At the DFT-LDA level, PtCu (space group P4mm) (-4.5% uniaxial strain along [100]) shows an average DOS within approximately ±0.2 eV of the Fermi level of 0.730 states/eV per atom and a σ_uniaxial (tensile > 0) of -12.24 GPa.

At the DFT (PBE) level, Au2PbBi2 (space group Cmcm) (on the lattice of Au2PbSb2) shows an average DOS within approximately ±0.2 eV of the Fermi level of 0.520 states/eV per atom.

According to revTPSS, NaLiHg2Te2 (space group P-3m1) has an average DOS within approximately ±0.2 eV of the Fermi level of 0.423 states/eV per atom.

At the DFT (PBE) level, alpha-manganese monotelluride (space group P63/mmc) (on the lattice of CrTe) shows an average DOS within approximately ±0.2 eV of the Fermi level of 0.684 states/eV per atom, an average vF of 3.755 10⁵ m/s, a DOS spin polarization near EF of -0.07 % and a largest atomic spin magnetic moment of 3.897 μB. When unstrained MnTe (P63/mmc) is measured, the ordered moment is 4.35 μB (single crystal, for Mn, single-crystal neutron diffraction at 90 K).

At the optB88-vdW level, rock-salt TiN (space group Fm-3m) shows an average DOS within approximately ±0.2 eV of the Fermi level of 0.431 states/eV per atom and an average vF of 6.874 10⁵ m/s.

According to WC, rock salt zirconium(III) nitride (+3% uniaxial strain along [111], other dimensions held) has an average DOS within approximately ±0.2 eV of the Fermi level of 0.335 states/eV per atom and an average vF of 9.883 10⁵ m/s.

At the WC level, K2TaNbS6 (space group P4/mmm) (remark: doubtful) shows an average DOS within approximately ±0.2 eV of the Fermi level of 0.354 states/eV per atom.

At the r2SCAN+D3(BJ) level, SbB3N4 (space group Pmm2) shows an average DOS within approximately ±0.2 eV of the Fermi level of 0.204 states/eV per atom.

At the DFT (PBEsol) level, BaZrGe2 (space group Pmn21) (-1% uniaxial strain along [010]) shows an average DOS within approximately ±0.2 eV of the Fermi level of 0.610 states/eV per atom, an energy relative to the unstrained structure of 0.765 meV per atom and a σ_uniaxial (tensile > 0) of -0.896 GPa.

At the rev-vdW-DF2 level, ordered Sn2.5Ge0.5C2 (space group R3m) (-1.5% biaxial strain in the (0001) plane) shows an average DOS within approximately ±0.2 eV of the Fermi level of 0.236 states/eV per atom, an energy relative to the unstrained structure of 3.619 meV per atom and an average in-plane normal stress (+ tensile, − compressive) of -2.341 GPa.

At the r2SCAN+rVV10 level, Cr2ZrCN2 (space group I4mm) (-2.4% biaxial strain in the (001) plane) shows an average DOS within approximately ±0.2 eV of the Fermi level of 0.415 states/eV per atom, a DOS spin polarization near EF of 63.41 % and a largest atomic spin magnetic moment of 2.808 μB.

At the RPBE level, Zr2VRu3Si3 (space group Amm2) shows an average DOS within approximately ±0.2 eV of the Fermi level of 0.622 states/eV per atom, a DOS spin polarization near EF of 22.68 % and a largest atomic spin magnetic moment of 0.979 μB.

At the DFT (PBEsol) level, sudburyite (PdSb) (space group P63/mmc) (+1.5% biaxial strain in the (10-10) plane) shows an average DOS within approximately ±0.2 eV of the Fermi level of 0.467 states/eV per atom.

At the r2SCAN meta-GGA level, C54 titanium disilicide (space group Fddd) (+2% biaxial strain in the (001) plane, other dimensions held) shows an average DOS within approximately ±0.2 eV of the Fermi level of 0.348 states/eV per atom.

According to PW91, InCuPtSn (space group F-43m) has an average DOS within approximately ±0.2 eV of the Fermi level of 0.485 states/eV per atom and an average vF of 7.657 10⁵ m/s.

According to DFT (PBEsol), ordered Al0.5In0.5P (space group P4/mmm) has an average DOS within approximately ±0.2 eV of the Fermi level of 0.510 states/eV per atom.

According to DFT-LDA, body-centered cubic elemental barium has an average DOS within approximately ±0.2 eV of the Fermi level of 0.967 states/eV per atom, an average vF of 4.348 10⁵ m/s, an intraband plasma frequency ωp (isotropic average) of 3.510 eV and a direction-averaged ρλ of 20.78 10⁻¹⁶ Ω m².

At the RPBE level, CsCl-type cobalt monoaluminide shows an average DOS within approximately ±0.2 eV of the Fermi level of 0.434 states/eV per atom and an average vF of 2.795 10⁵ m/s.

At the PW91 level, TaNbN (space group P3m1) shows an average DOS within approximately ±0.2 eV of the Fermi level of 0.378 states/eV per atom and an average vF of 6.423 10⁵ m/s.

According to vdW-DF2, TiSSe (space group P3m1) has an average DOS within approximately ±0.2 eV of the Fermi level of 0.135 states/eV per atom.

According to revTPSS, LuYZrTa (space group Pmm2) (-0.75% biaxial strain in the (001) plane) has an average DOS within approximately ±0.2 eV of the Fermi level of 1.086 states/eV per atom and an average vF of 2.416 10⁵ m/s.

At the r2SCAN meta-GGA level, niobium(III) nitride (space group Fm-3m) (on the lattice of ZrN) shows an average DOS within approximately ±0.2 eV of the Fermi level of 0.535 states/eV per atom, an average vF of 7.607 10⁵ m/s, a Hill shear modulus of 85.93 GPa, a VRH-averaged elastic modulus E of 226.5 GPa, an elastic stiffness constant C11 of 397.5 GPa and an elastic stiffness constant C12 of 111.9 GPa. When unstrained NbN (Fm-3m) is measured, the shear modulus is 165 GPa (Voigt average of elastic constants measured by neutron scattering), the Young's modulus is 400 GPa (sound velocity), the C11 is 608 GPa (295 K, neutron scattering) and the C12 is 134 GPa (295 K, neutron scattering).

At the PBE+D3 level, GaAl2 (space group I4/mmm) shows an average DOS within approximately ±0.2 eV of the Fermi level of 0.397 states/eV per atom.

According to DFT (PBEsol), HgBa2CoO4 (space group P4/mmm) has an average DOS within approximately ±0.2 eV of the Fermi level of 0.362 states/eV per atom, a DOS spin polarization near EF of -52.09 % and a largest atomic spin magnetic moment of 1.591 μB.

At the DFT (PBEsol) level, Ru2Rh (space group Cmcm) (-1% biaxial strain in the (100) plane) shows an average DOS within approximately ±0.2 eV of the Fermi level of 0.802 states/eV per atom, an energy relative to the unstrained structure of 6.077 meV per atom and an average in-plane normal stress (+ tensile, − compressive) of -7.183 GPa.

At the r2SCAN meta-GGA level, platinum monobismuthide (space group P63/mmc) (on the lattice of PtSn) shows an average DOS within approximately ±0.2 eV of the Fermi level of 0.404 states/eV per atom and an average vF of 9.175 10⁵ m/s.

According to DFT-LDA, ordered CrSe0.5Te0.5 (space group P4mm) (+0.8% uniaxial strain along [100]) has an average DOS within approximately ±0.2 eV of the Fermi level of 0.925 states/eV per atom, an average vF of 2.063 10⁵ m/s, a DOS spin polarization near EF of 41.06 %, a largest atomic spin magnetic moment of 0.333 μB, an energy relative to the unstrained structure of 0.006 meV per atom and a σ_uniaxial (tensile > 0) of -0.100 GPa.

At the DFT-LDA level, GeAl (space group Cmmm) shows an average DOS within approximately ±0.2 eV of the Fermi level of 0.428 states/eV per atom and an average vF of 14.00 10⁵ m/s.

At the DFT (PBEsol) level, Re2AgIn (space group P4/mmm) (on the lattice of Re2AgAl) shows an average DOS within approximately ±0.2 eV of the Fermi level of 0.766 states/eV per atom and an average vF of 4.482 10⁵ m/s.

According to DFT (PBE), SnGe6Pb (space group Pm) (-1% biaxial strain in the (100) plane) (remark: doubtful: the k-mesh, or the interpolation on it, may be too coarse) has an average DOS within approximately ±0.2 eV of the Fermi level of 0.101 states/eV per atom.

At the r2SCAN meta-GGA level, Hf2Ti3N5 (space group Immm) shows an average DOS within approximately ±0.2 eV of the Fermi level of 0.350 states/eV per atom.

At the vdW-DF-cx level, NbMoN2 (space group P63/mmc) (+2.4% uniaxial strain along [0001], other dimensions held) shows an average DOS within approximately ±0.2 eV of the Fermi level of 0.351 states/eV per atom.